Calculated properties

r²SCAN predicts that hexagonal Ga5PtSc3 [No. 189] has a unit-cell edge length a of 6.646 angstrom, a cell parameter along the c axis of 4.093 angstrom, a mass density of 7.196 g/cm3 and a mean distance to the closest neighbouring atom of 2.640 angstrom.

HSEsol+SOC gives tetragonal Mo3V5 [No. 123] a D(E) averaged from about 0.2 eV below to about 0.2 eV above E_F of 0.832 states/eV per atom.

HSE06 gives tetragonal Ba3CaN2O [No. 123] a formation energy of -0.84 eV/atom.

GGA-PBEsol gives CrSi2 [Fddd] (+3% biaxial strain in the (001) plane, other dimensions held) (remark: without LO-TO splitting) a highest Γ-point phonon frequency of 472 1/cm. As measured, unstrained CrSi2 (P6422) has a highest zone-centre phonon of 456 cm⁻¹ (single crystal, 295 K, circularly polarised Raman).

HSE06 predicts that triclinic AlBeInSSe3 [No. 1] has an electron effective mass of 0.22 m_e.

GGA-PBEsol gives monoclinic Pb3S2Se4Sn3 [No. 5] ((010) in-plane biaxial strain of -1%) an energy difference ΔE with respect to the unstrained lattice of 1.759 meV atom⁻¹ and a mean biaxial stress (tension positive) of -1.085 GPa.

rVV10 predicts that rhombohedral In2MgSe4 [No. 166] has a formation energy of -0.72 eV/atom.

PET-MAD-S 1.6+D3(BJ) (machine-learned potential) predicts that GaAl4As4Sb [Imm2] has a lowest zone-centre optic mode frequency (negative when imaginary) of 58.32 1/cm, a directionally averaged lattice thermal conductivity κ_L at 300 K of 31.56 W/m·K and a directionally averaged lattice thermal conductivity at 300 K without isotope scattering of 31.96 W/m·K.